| Formula | Symmetry | Theory | Result | expt. |
|---|---|---|---|---|
| weberite-type La3TaO7 | Cmcm | hybrid DFT (HSE06) | computed lowest direct bandgap 5.13 eV; computed band-gap energy (incl. SOC) 5.00 eV; computed smallest same-k valence-to-conduction gap with SOC 5.09 eV | band gap 4.6 eV (orthorhombic weberite) |
| HgNi2I6 | P-31m | hybrid DFT (HSE06) | computed lowest direct bandgap 2.33 eV; computed band-gap energy (incl. SOC) 1.94 eV | - |
| C15H10N2OS | P-1 | r²SCAN+rVV10 | computed lowest direct bandgap 2.35 eV | - |
| orthorhombic lutetium manganite | - | hybrid DFT (HSE06) | computed lowest direct bandgap 1.96 eV | LuMnO3 (P63cm): smallest direct gap 1.5 eV (film, direct Tauc plot) |
| Ba5Bi2O2 | P4/mmm | r²SCAN+rVV10 | computed lowest direct bandgap 0.48 eV; computed band-gap energy (incl. SOC) 0.00 eV | - |
| ordered USe1.5S0.5 | C2/m | hybrid DFT (HSE06) | computed lowest direct bandgap 2.06 eV | - |
| C7H8BrCuNO | P-1 | hybrid DFT (HSE06) | computed lowest direct bandgap 3.51 eV | - |
| MnSn(PO4)2 | P21/m | r²SCAN+U | computed lowest direct bandgap 2.04 eV; computed band-gap energy (incl. SOC) 2.03 eV | - |